Compound  Space group  System  Theory  Remark  Result  experimental value
SnGePCl  -  2D sheet, +2.25% biaxial strain in its plane  PET-MAD-S 1.6 (machine-learned potential)  -  strain energy 4.595 meV/atom; mean in-plane 2D stress (positive = tensile) 1.277 N/m  -
ScBi2FeO6  R3  -  DFT (PBE)  -  volume 13.6 Å³/atom  -
HfTiSi₂O₈  I4̄m2  on the lattice of HfSnSi2O8  DFT (PBEsol)  -  mean nearest-neighbour (NN) spacing 1.722 Å; Ti-site bond length averaged over the 8 nearest neighbours 2.152 Å  -
B1 AlAs  -  +3% biaxial strain in the (001) plane  PET-OMAD-S (machine-learned potential)  -  strain energy 18.03 meV/atom; average in-plane stress (tensile positive) 4.880 GPa  -
Hf₂GeSiTe₂  P4̄m2  -  DFT (r2SCAN)  doubtful: it relaxed to a cell whose proportions differ from the given one's by over 8%  formation energy -0.77 eV per atom  -
isoferroplatinum (Pt₃Fe)  -  -  DFT (LDA)  not the ground state  total magnetic moment per atom 1.02 Bohr magnetons per atom  Pt3Fe (disordered fcc, Fm-3m): saturation moment per atom 1 μB (disordered by cold working, low temperature)
Sr₂ZrSnO₆  P4/mbm  -  DFT (r2SCAN)  -  formation energy -3.08 eV per atom  -
Fe₂Sn  Cmmm  -  DFT (r2SCAN)  -  total magnetic moment per atom 0.00 Bohr magnetons per atom  -
NbMoS₄  R3m  +0.8% uniaxial strain along [1-100]  PBE+D3(BJ)  -  lattice parameter a 3.245 Å; c 35.19 Å; mass density 4.949 g/cm³; mean nearest-neighbour (NN) spacing 2.431 Å; shortest S–neighbor distance in the first coordination shell 2.412 Å; d_max from S to its first coordination shell 2.456 Å  -
famatinite Cu₃SbS₄  -  -  DFT (PBEsol)  -  volume 19.0 Å³/atom  volume 19.49 Å³/atom (diffraction)
Mg₂Pb₃As₃  P4mm  -  DFT (PBEsol)  doubtful  D(E) averaged from about 0.2 eV below to about 0.2 eV above EF 0.470 states/eV per atom  -
GeSi₇C₈  Pm  on the lattice of SnSi7C8  DFT (PBE)  doubtful  electron effective mass 0.36 m₀  -
ceria (CeO₂)  -  +1.5% uniaxial strain along [111]  PET-OMat-S (machine-learned potential)  -  strain energy 1.223 meV/atom; uniaxial stress (tension positive) 1.924 GPa  -
Ta₂NbCN₂  P3m1  -  DFT (PBEsol)  -  D(E) averaged from about 0.2 eV below to about 0.2 eV above EF 0.400 states/eV per atom; intraband plasma frequency ωp (isotropic average) 3.966 eV; unscreened plasma energy in the basal plane 4.746 eV; ħω_p,c 1.468 eV; direction-averaged resistivity scaling figure of merit (ρ0λ) 13.70 10⁻¹⁶ Ω m²; resistivity–mean free path product in the basal plane 9.644 10⁻¹⁶ Ω m²  -
BaSrHfTiO6  Pmmm  +1% biaxial strain in the (001) plane, other dimensions held  PET-MAD-S 1.6+D3(BJ) (machine-learned potential)  -  strain energy 3.281 meV/atom; average in-plane stress (tensile positive) 3.908 GPa  -
andalusite (Al₂SiO₅)  -  -  DFT (PBE)  -  d_max from O to its first coordination shell 1.843 Å  -